| Formula | Space group | System | experiment | Method | Remark | Result |
|---|---|---|---|---|---|---|
| MnFe2Ni | P4mm | - | - | LDA | doubtful | D(E) averaged from about 0.2 eV below to about 0.2 eV above EF 1.237 states/eV per atom; average band velocity magnitude at EF 2.643 10⁵ m/s; spin polarization ratio near the Fermi energy 23.01 %; highest spin magnetic moment among all atomic sites 2.077 Bohr magnetons |
| In5AlP6 | Cm | - | - | PBEsol | - | a 17.88 Å; lattice parameter b 4.109 Å; c lattice constant 8.220 Å; volumetric mass density 4.448 g cm⁻³; average nearest-neighbor distance 2.482 Å; β angle of the conventional unit cell 103.3 degrees |
| Mo₃P | I4̄2m | -1.2% biaxial strain in the (001) plane | - | PBEsol | - | D(E) averaged from about 0.4 eV below to about 0.4 eV above EF 0.672 states/eV per atom; strain energy 6.292 meV/atom; average of the two in-plane principal stresses (tension taken as positive) -5.799 GPa |
| Ba2TiTaO6 | P4/mmm | -2% biaxial strain in the (110) plane | - | PBEsol | - | average volume per atom 12.9 Å3/atom |
| wurtzite GaN | P6₃mc | - | band gap 3.4 eV (wurtzite, optical) | HSE06@PBE | - | calculated band-gap energy 2.92 eV |
| CaCN₂ | R3̄m | -1.2% uniaxial strain along [11-20] | - | PBE | - | low-frequency dielectric constant 8.3 |
| Cd₂CoReO₆ | P2₁/c | - | - | PBE+U | - | a 5.466 Å; lattice parameter b 5.518 Å; c lattice constant 9.557 Å; β angle of the conventional unit cell 124.8 degrees |
| Mg₃Se₂Te | P6₃mc | - | - | PET-OMAD-S+D3(BJ) (machine-learned potential) | - | bulk modulus K 45 GPa |
| MnP-type WP | - | +2.25% biaxial strain in the (001) plane | - | PBE | - | maximum distance from P to its first-shell neighbors 2.914 Å; perpendicular strain ε⊥ along the (001) normal -1.744 % |
| Ge₄SSe₃ | Pm | -0.8% biaxial strain in the (001) plane | - | rev-vdW-DF2 | - | average volume per atom 22.5 Å3/atom |
| Li₅PS₄Cl₂ | Amm2 | -0.5% biaxial strain in the (001) plane | - | r2SCAN | - | average volume per atom 18.3 Å3/atom |
| Pb₃Ti₂O₇ | I4/mmm | - | - | HSE03 | - | calculated band-gap energy 2.44 eV |